Computed values

With HSE06@PBE, we obtain for an atomically thin sheet of gallium(II) sulfide (GaS) (space group #160) (layer count 4) a VBM depth below vacuum of 6.14 eV. Experimentally, GaS (P63/mmc) has an ionisation energy of 6.5 eV. Calculations on the (11-20) surface of InGaPAs (space group P3m1) (8.1 Å film) with PW91 yield a VBM depth below vacuum of 5.23 eV. With LDA, we obtain for an atomically thin sheet of 2H-tungsten disulphide (space group #194) (layer count 3) a VBM depth below vacuum of 5.26 eV. Experiment gives WS2 (R3m) an ionisation energy of 5.74 eV (film, 1 layer). Calculations on the (001) surface of ZrGeO4 (space group I41/a) (10.7 Å film) with PBE yield a VBM depth below vacuum of 7.50 eV. Calculations on an atomically thin sheet of lead(II) selenide (PbSe) (space group #63) (1-layer slab) with HSEsol yield a VBM depth below vacuum of 4.90 eV. Calculations on AlAs2In2Sb(11-20) surface (space group #156) (8.6 Å thick layer) with PBEsol yield a VBM depth below vacuum of 4.90 eV. With LDA, we obtain for CdHg2Mg2S5(100) surface (space group #119) (8.2 Å thick layer) (remark: doubtful: the cells may differ in a second way, such as a distortion that only some of them made, so their differences needn't come from the stated change) a VBM depth below vacuum of 5.99 eV. Calculations on the (100) surface of HgZn2S2Se (space group Imm2) (7.9 Å film) with HSE06@PBE yield a VBM depth below vacuum of 6.43 eV.